crystal	symmetry	system	method	cell volume per atom [Å3/atom]	experiment
Y8CoIn3	P63mc	-	DFT-PBE	27.5	-
RhNi2Zn2C2	Pbam	-	DFT-PBE	11.9	-
CaCu3Pt4O12	Im-3	-	PET-OMat-S (machine-learned potential)	11.0	volume 10.50 Å³/atom (diffraction)
Cd2SbI	P4/mmm	-	PET-MAD-S 1.6 (machine-learned potential)	29.1	-
AgCu3Ni2Sn2	Pm	+2% biaxial strain in the (001) plane	SevenNet-l3i5 (machine-learned potential)	14.9	-
HfTiSe4	Cmmm	-	DFT (r2SCAN)	24.3	-
rutile TiO2	-	-2% biaxial strain in the (001) plane	DFT-PBEsol	10.1	unstrained TiO2 (P42/mnm): volume 10.39 Å³/atom (diffraction)
Tl2Ga2SeTe3	Fmm2	-1.5% uniaxial strain along [100]	DFT (LDA)	27.8	-
CsCl-type CuZr	-	+1.5% biaxial strain in the (111) plane	DFT-PBE	17.8	-
V2O5	Cmmm	-	DFT-PBE	11.7	V2O5 (Pmmn): volume 12.91 Å³/atom (diffraction)
Na2Nb3S6	R32	-1% uniaxial strain along [0001]	PET-MAD-S 1.6 (machine-learned potential)	19.5	-
BaPbZr2O6	P4/mmm	-4.5% uniaxial strain along [110]	DFT (LDA)	13.9	-